We ran r²SCAN on CsRbGe2Br6 [Pm, monoclinic] and found that its volume is 38 Å³/atom. When ZrGe2SiO8 [P3, trigonal] is calculated with PBEsol, the volume is 19 Å³/atom. When MgAl3B8 [Pmmm, orthorhombic] (+3.6% isotropic strain within the (001) plane) is calculated with PBEsol, the lowest optical phonon at the zone centre (negative if imaginary) is 181.1 cm⁻¹. When Ba2ZrSnO6 [Fm-3m] (on the lattice of Ba2TiSnO6) is calculated with r²SCAN, the calculated band gap is 5.4 eV. Measurements on unstrained BaZr0.5Sn0.5O3 (alloy, Pm-3m) find a band gap of 4.2 eV (UV-vis diffuse reflectance at room temperature). We ran PBEsol on an atomically thin sheet of InGaS2 (remark: doubtful) and found that its electron affinity is 4.5 eV. We ran LDA on ScAlN2 [Imma, orthorhombic] and found that its volume is 10 Å³/atom. When In2B3N4P [R3m, rhombohedral] is calculated with r2SCAN+rVV10, the density of states within about 0.2 eV of the Fermi level is 0.180 states/eV per atom. When Y2Ga2AlN5 [R-3m] is calculated with MACE-MPA-0 (machine-learned potential), the elastic constant C44 is 73.08 GPa, the Poisson's ratio (Hill average) is 0.337, the longitudinal speed of sound in a polycrystal is 6.568 km/s, the transverse speed of sound in a polycrystal is 3.256 km/s and the elastic Debye temperature is 483.8 K.